[HSE06] orthorhombic B₂O₃ (space group No. 43): computed minimum direct band gap = 7.70 eV
[r2SCAN] orthorhombic SnCl₂F₂ (space group No. 64): computed minimum direct band gap = 3.10 eV
[HSE06] cubic cesium sodium thallium fluoride (Cs₂NaTlF₆) (space group No. 225): computed minimum direct band gap = 5.70 eV, ρ = 5.39 g/cm3, energy above the convex hull of competing phases = -34 meV atom⁻¹
[r2SCAN+U] rhombohedral indium chromium oxide (In₂Cr₃O₁₂) (space group No. 155): computed minimum direct band gap = 2.68 eV
[HSE06] tetragonal sodium gallium hydride (NaGaH₄) (space group No. 88): computed minimum direct band gap = 5.18 eV
[HSE06] PdBr4 (space group Cmmm): computed minimum direct band gap = 0.14 eV
[HSE06] PbIF (space group R-3m): computed minimum direct band gap = 3.70 eV
[r2SCAN] SnMo4S8 (space group F-43m): computed minimum direct band gap = 0.52 eV
[HSE06] tetragonal potassium lanthanum oxide (KLaO₂) (space group No. 141): computed minimum direct band gap = 4.72 eV
[r2SCAN] trigonal lithium silver zinc fluoride (LiAgZnF₆) (space group No. 163): computed minimum direct band gap = 1.04 eV
[HSE06] monoclinic SbBr₄Cl (space group No. 12): computed minimum direct band gap = 1.97 eV
[PBE] hexagonal B₃O₃N (space group No. 176): computed minimum direct band gap = 4.48 eV
[HSE06] LiSiB (space group F-43m): computed minimum direct band gap = 3.16 eV, ρ = 2.47 g/cm3
[r2SCAN] monoclinic thallium mercury telluride (Tl₂Hg₅Te₆) (space group No. 15): computed minimum direct band gap = 1.52 eV
[r2SCAN] Cs5MnO4 (space group P-1): computed minimum direct band gap = 1.03 eV
[HSE06] tetragonal Li-Mg-Cd-Bi compound Li₂MgCdBi₂ (space group No. 115): computed minimum direct band gap = 0.35 eV
[r2SCAN+U] orthorhombic TlMn₂OF₅ (space group No. 23): computed minimum direct band gap = 1.38 eV
[r2SCAN+U] tetragonal potassium manganese fluoride (KMnF₃) (space group No. 140): computed minimum direct band gap = 4.26 eV
[HSE06] YZn3N3 (space group P63/m): computed minimum direct band gap = 1.50 eV, ρ = 5.54 g/cm3, energy above the convex hull of competing phases = 57 meV atom⁻¹
[HSE06] rhombohedral thallium iridium sulfide (TlIrS₂) (space group No. 166): computed minimum direct band gap = 1.34 eV
[r2SCAN+rVV10] rhombohedral strontium gallium osmium oxide (Sr₂GaOsO₆) (space group No. 166): computed minimum direct band gap = 1.01 eV
[r2SCAN] infinite-layer CaCuO₂: computed minimum direct band gap = 1.02 eV
[HSE06] tetragonal SrHfO₃: computed minimum direct band gap = 5.78 eV; vs experiment: SrHfO3 (Pnma): band gap = 6.1 eV (film, spectroscopic ellipsometry)
[HSE06] monoclinic Rb₂SF₆ (space group No. 7): computed minimum direct band gap = 6.73 eV
[r2SCAN] orthorhombic rubidium manganese telluride (Rb₂MnTe₂) (space group No. 72): computed minimum direct band gap = 2.77 eV
[HSE06] orthorhombic lithium gold sulfide (LiAuS) (space group No. 67): computed minimum direct band gap = 2.74 eV
[r2SCAN0] rhombohedral NaPF₆ (space group No. 148): computed minimum direct band gap = 11.72 eV, ρ = 2.75 g/cm3, energy above the convex hull of competing phases = -140 meV atom⁻¹; vs experiment: NaPF6 (Fm-3m): density = 2.369 g/cm³ (298 K)
[HSE06] orthorhombic Be₂BO₂(BO₃) (space group No. 46): computed minimum direct band gap = 7.14 eV
[HSE06] monoclinic Sc₃Se₂Br₅ (space group No. 12): computed minimum direct band gap = 2.30 eV
[HSE06] hexagonal La₂O₂S: computed minimum direct band gap = 4.42 eV
[r2SCAN+rVV10] orthorhombic cesium potassium selenide (CsKSe) (space group No. 62): computed minimum direct band gap = 2.77 eV
[HSE06] rhombohedral NaIF₆ (space group No. 148): computed minimum direct band gap = 5.45 eV, ρ = 2.78 g/cm3, energy above the convex hull of competing phases = 28 meV atom⁻¹